DFT results

tetragonal InPt₂La₂ in P4/mbm, #127 was studied in r²SCAN, where its calculated band gap equals 0.0 eV.
orthorhombic beryllium silicon nitride was studied in HSE, where its calculated band gap equals 6.5 eV.
Within HSE, rhombohedral LiSbTeO₆ in R3, #146 is found to have a calculated band gap of 2.9 eV.
defect chalcopyrite Al₂CdTe₄ was studied in HSE, where its calculated band gap equals 2.5 eV.
monoclinic Zn₂OsH₆ in P2₁/c, #14 (start: r²SCAN) was studied in GW (G₀W₀@r2SCAN), where its calculated band gap equals 3.0 eV.
tetragonal PbCl₂F₂ in I4/mmm, #139 was studied in HSE, where its calculated band gap equals 2.8 eV.
cubic perovskite rubidium tantalate was studied in r²SCAN, where its calculated band gap equals 2.5 eV.
rhombohedral uranium oxide tetrafluoride in R3m, #160 was studied in HSE, where its calculated band gap equals 4.7 eV.
Within GW (G₀W₀@r2SCAN), monoclinic AlNa₃Rb₂O₄ in C2, #5 (start: r²SCAN) is found to have a calculated band gap of 5.4 eV.
Within r2SCAN+rVV10, half-Heusler PbAuLu is found to have a calculated band gap of 0.0 eV.
orthorhombic SrK₂Br₃Cl in Pmc2₁, #26 was studied in HSE, where its calculated band gap equals 5.5 eV.
Measurements on As (grey amorphous) find a band gap of 1.2 eV (300 K). Within r²SCAN, simple cubic arsenic is found to have a calculated band gap of 0.0 eV.
Within r²SCAN, cubic AuPdBa₂ in Fm3̄m, #225 is found to have a calculated band gap of 0.0 eV.
Within r²SCAN, tetragonal lutetium oxide chloride in P4/nmm, #129 is found to have a calculated band gap of 5.3 eV.
tetragonal C3S in P4/ncc, #130 was studied in HSE, where its calculated band gap equals 5.7 eV.
orthorhombic germanium(II) oxide in Pca2₁, #29 was studied in HSE, where its calculated band gap equals 2.7 eV.
hexagonal LuTlS₂ in P6₃/mmc, #194 was studied in HSE, where its calculated band gap equals 1.7 eV.
trigonal Be₂CaP₂ in P3̄m1, #164 was studied in r2SCAN+rVV10, where its calculated band gap equals 1.0 eV.
In the lab, YOF (R-3m) shows a band gap of 7.2 eV (powder). Within HSE, rhombohedral yttrium oxide fluoride is found to have a calculated band gap of 6.6 eV.
Within HSE, orthorhombic BiCs₂F₅ in Cmcm, #63 is found to have a calculated band gap of 6.6 eV.
Within HSE, monoclinic W₂ZnO₂S₅ in C2, #5 is found to have a calculated band gap of 2.2 eV.
Within r2SCAN+rVV10, tetragonal CaCsAs in P4/nmm, #129 is found to have a calculated band gap of 1.9 eV.
Within HSE06+D3, tetragonal InZnIO₆ in P4₂nm, #102 is found to have a calculated band gap of 2.7 eV.
LiAlSi in F-43m was studied in HSE, where its calculated band gap equals 0.5 eV.
Within r2SCAN+rVV10, tetragonal RhRuCsP₂ in I4̄m2, #119 is found to have a calculated band gap of 0.0 eV.
cubic TlK₃I₄ in Pm3̄m, #221 was studied in HSE, where its calculated band gap equals 3.3 eV.
orthorhombic BiLi₂K₄Sb in Amm2, #38 was studied in HSE06+D3, where its calculated band gap equals 1.4 eV.
Within HSE, tetragonal CrY₂O₆ in I4̄2m, #121 is found to have a calculated band gap of 3.7 eV.
KBaNiF7 in P21/m was studied in r2SCAN+U, where its calculated band gap equals 2.1 eV.
WOSe2 in P4/nbm was studied in HSE, where its calculated band gap equals 1.0 eV.
Hg2AlTaO6 in R-3 was studied in HSE, where its calculated band gap equals 2.6 eV.
Ba2La2Rh7 in P-3m1 was studied in GGA-PBE, where its calculated band gap equals 0.0 eV.